With PBE, we obtain for indium germanide (InGe) (space group F-43m, no. 216) a cell volume per atom of 30.7 Å^3/atom.

Calculations on Nb2AlC MAX phase (space group P63/mmc) (on the lattice of Nb2GaC) with PBEsol yield a near-Fermi-level density of states (DOS, window half-width ≈ 0.2 eV) of 0.399 states/eV per atom, a Hill-averaged shear modulus GH of 125.2 GPa, a Hill-averaged Young's modulus of 309.7 GPa, a c11 of 335.5 GPa, a c12 of 99.64 GPa and a c13 of 143.7 GPa. Experimentally, unstrained Nb2AlC (P63/mmc) has a shear modulus of 117 GPa (polycrystal, ultrasonic speeds of sound) and a Young's modulus of 294 GPa (ceramic).

With SCAN, we obtain for Sc2InGaAl2N6 (space group P1, no. 1) (remark: doubtful: it includes the strain energy of another functional's geometry) an E_f of -1.14 eV atom⁻¹.

Calculations on iron nickel boride (FeNiB2) (space group Pmc21, no. 26) (-2.25% uniaxial deformation along [100]) with PBE yield a cell length a of 2.983 Å, a lattice parameter b of 3.957 Å, a lattice constant c of 5.321 Å, a mass per unit volume of 7.199 g/cc, a nearest-neighbor distance averaged over all atoms of 1.953 Å and a minimum first-shell distance around Ni of 2.107 Å.

Calculations on intermetallic Ru5Rh (space group Pmm2, no. 25) (+4.5% uniaxial deformation along [100]) with PET-OMAD-S (machine-learned potential) yield a cell volume per atom of 13.6 Å^3/atom.

Calculations on Ga2AlNAs2 (space group I-4m2, no. 119) with PET-MAD-S 1.6 (machine-learned potential) yield a c44 of 62.98 GPa, a VRH Poisson's ratio of 0.261, an estimated Vickers hardness (empirical correlation) of 7.825 GPa, an aggregate compressional wave velocity VP of 5.690 km s⁻¹, a transverse acoustic velocity vT in polycrystalline form of 3.234 km s⁻¹ and a Debye temperature (elastic) of 405.1 K.

Calculations on intermetallic TaW2 (space group Fmmm, no. 69) with CHGNet 0.3.0 (machine-learned potential) yield a cell volume per atom of 16.8 Å^3/atom.

Calculations on Ti3VC2N2 (space group R-3m, no. 166) (-0.8% uniaxial deformation along [0001]) with PBE yield a cell length a of 3.009 Å, a lattice constant c of 29.19 Å, a mass per unit volume of 5.367 g/cc, a nearest-neighbor distance averaged over all atoms of 2.109 Å, a minimum first-shell distance around C of 2.097 Å and a longest center-to-vertex distance in the C coordination polyhedron of 2.115 Å.